| Crystal | Space group | Case | Method | Remark | Result | lab value |
|---|---|---|---|---|---|---|
| Ca$_{3}$LaHfTaO$_{9}$ | P2$_{1}$/c | - | DFT-r2SCAN | - | bulk modulus B$_{0}$ 145 GPa | - |
| Ni$_{2}$Cr$_{2}$Ge$_{2}$O$_{9}$ | P$\bar{3}$c1 | - | r2SCAN+U | - | elastic shear modulus 117 GPa; Young's modulus E 300 GPa | - |
| La2FeInO6 | C2/m | - | r2SCAN+U | - | bulk modulus B$_{0}$ 164 GPa | - |
| ScAs | P63/mmc | (10-10) surface | DFT-r2SCAN | - | E$_{vac}$ − E$_{F}$ 4.03 eV | - |
| Cs$_{3}$In$_{5}$F$_{12}$(310) surface | Im$\bar{3}$m | - | r2SCAN+rVV10 | perhaps lowered by a distortion | E$_{surf}$ 0.00 J/m^2 | - |
| Mg$_{2}$IrTcO$_{6}$ | P2$_{1}$/c | double counting: following, bands: r2scan, kelvin: 600 | r2SCAN+DMFT at 600 K | - | sensitivity of the electrical resistivity to a factor-of-ten decrease in the assumed scattering rate 25 %; DMFT power factor in the paramagnetic state at 600 K 3.2 μW/(cm K²); paramagnetic DMFT electronic thermal conductivity at 600 K 3.0 W m-1 K-1 | - |
| ZnTaWN$_{3}$ | P6$_{3}$mc | - | r2SCAN+rVV10 | - | average volume per atom 10.2 Å^3/atom | - |
| ordered Mg$_{0.75}$Hg$_{0.25}$As$_{4}$ | C2 | - | DFT-r2SCAN | - | enthalpy of formation -0.21 eV atom⁻¹ | - |
| LaCu3O4 | Pm-3n | double counting: following, bands: r2scan, kelvin: 600 | r2SCAN+DMFT at 600 K, paramagnetic, with an assumed rate for phonons | with mostly assumed scattering | ρ(T = 600 K) calculated within DMFT 133 uOhm cm; DFT+DMFT thermopower S(600 K) 2 uV/K | - |
| 2H-elemental silicon | - | - | DFT-r2SCAN | - | average volume per atom 20.1 Å^3/atom | Si (Fd-3m): volume = 20.02 Å³/atom (298 K, diffraction) |
| MgBeF4 | Cmcm | - | r2SCAN, of the electrons alone, at long wavelengths | - | double refraction 0.005; optical refractive index 1.385 | - |
| Rb$_{2}$Se$_{5}$ | P2$_{1}$2$_{1}$2$_{1}$ | - | DFT-HSE06 | - | calculated minimum vertical gap between the valence and conduction bands 1.69 eV | - |